First-principles data

Within DFT-PBEsol, Mg₃SnY₄ (R3̄m, no. 166) is found to have a volume of 25.9 Å³/atom.

In3GaV4O16 (C2) was studied in DFT-HSE06, where its formation energy equals -2.08 eV/atom.

Within PET-OMAD-S (machine-learned potential), tetragonal dimolybdenum boride (I4/mcm, no. 140) is found to have a volume of 11.9 Å³/atom. Measurements on it find a volume of 12.15 Å³/atom (diffraction).

CdHgSe₂ (I4̄2d, no. 122) was studied in DFT-PBEsol, where its shear modulus (Hill average) equals 14.69 GPa, its Young's modulus (Hill average) equals 40.26 GPa, its elastic constant C11 equals 62.36 GPa, its elastic constant C12 equals 46.31 GPa, its elastic constant C13 equals 46.55 GPa and its elastic constant C33 equals 62.79 GPa.

Al₄AsN₂Sb (Pmm2, no. 25) (ε_biax = +2% in the (100) plane, all other strains zero) was studied in DFT-HSE06, where its density of states within about 0.2 eV of the Fermi level equals 0.138 states/eV per atom.

Within DFT-PBEsol, Ba₂InO₄ (I4/mmm, no. 139) is found to have a lowest optical phonon at the zone centre (negative if imaginary) of 75.60 cm⁻¹.

Co₃Fe₃Ni₂Pt₂ (Pm, no. 6) was studied in DFT-PBEsol, where its density of states within about 0.2 eV of the Fermi level equals 0.878 states/eV per atom, its spin polarisation near the Fermi level equals -56.76 % and its largest spin moment on one atom equals 2.781 μB.

Al₂Mg₃P₄ (C2/c, no. 15) (at 3 gigapascals) was studied in DFT-PBEsol, where its calculated band gap equals 1.13 eV.

Within DFT-r2SCAN, Cu₅In₄ (I4/mmm, no. 139) is found to have a density of states within about 0.2 eV of the Fermi level of 0.335 states/eV per atom.

BiCu₂ScSe₄ (Pmm2, no. 25) was studied in PET-OMat-S+D3(BJ) (machine-learned potential), where its volume equals 25.4 Å³/atom.

Co₃Ni (I4/mmm, no. 139) (uniaxial strain ∥ [110]: -1%) was studied in DFT-PBEsol, where its density of states within about 0.2 eV of the Fermi level equals 1.023 states/eV per atom, its spin polarisation near the Fermi level equals -71.48 %, its largest spin moment on one atom equals 1.697 μB, its energy relative to the unstrained cell equals 1.271 meV/atom and its uniaxial stress, positive in tension equals -3.492 GPa.

Within PET-MAD-S 1.6 (machine-learned potential), rocksalt aluminum nitride (uniaxial strain ∥ [110]: -2%) is found to have an energy relative to the unstrained cell of 5.372 meV/atom and a uniaxial stress, positive in tension of -10.64 GPa.